Formula  Space group  Case  Method  Remark  Result  observed
Pt₂Co₄Fe₂Mn  P3m1  -1% (0001) biaxial strain  MACE-MPA-0 (machine-learned potential)  -  E(ε) − E(0) 2.775 meV atom⁻¹; average in-plane stress (tensile positive) -3.580 GPa  -
HgCoRhTa  I4̄m2  -  SevenNet-0 (machine-learned potential)  doubtful: it relaxed to a cell whose proportions differ from the given one's by over 8%  bulk elastic modulus 206 GPa  -
SbBS  R3̄m  -  r2SCAN+rVV10  -  bulk elastic modulus 54 GPa  -
AlNiFeTi  F4̄3m  -  WC  -  volume per atom 12.1 Å³/atom  -
In2SnGeGa2Se6  Amm2  +0.75% biaxial strain in the (001) plane  r2SCAN  -  d_max from In to its first coordination shell 3.110 Å; (001) out-of-plane strain -1.045 %  -
C8H22N2O20  P-1  at 3 GPa  rev-vdW-DF2  doubtful  m_e* 7.23 mₑ  -
CuGaBaS₃  Cmcm  constrained to the BaScCuS₃ lattice  r2SCAN  -  mean distance to the closest neighbouring atom 2.489 Å; mean Ga-site bond distance (CN = 6) 2.574 Å  -
C₂H₁₈CdN₂O₁₂S₂  P1̄  +1.6% (001) biaxial strain  HSE06+D3  -  a-axis length 6.976 Å; lattice constant b 7.335 Å; c lattice constant 7.299 Å; volumetric mass density 2.179 g/cm3; mean distance to the closest neighbouring atom 1.176 Å; minimum first-shell distance around O 0.980 Å  C2H18CdN2O12S2 (P-1): a = 6.911, b = 7.306, c = 7.363 Å (single crystal, 293 K, single-crystal X-ray diffraction, on the paper's own axes)
As2SO2  C2  +4.5% biaxial strain in the (001) plane  LMBJ  doubtful  m_e* 1.09 mₑ  -
Cu2NiO2  C2/c  spins up-down-up-down  HSE06  doubtful  calculated energy gap 1.82 eV  -
SrB₂S₄  R3̄  +2% (0001) biaxial strain  r2SCAN  -  volume per atom 23.1 Å³/atom  unstrained SrB2S4 (R-3): volume 21.93 Å³/atom (diffraction)
Ag3P11  Cm  -3% biaxial strain in the (001) plane  PET-OMat-S (machine-learned potential)  -  E(ε) − E(0) 11.52 meV atom⁻¹; average in-plane stress (tensile positive) -3.034 GPa  -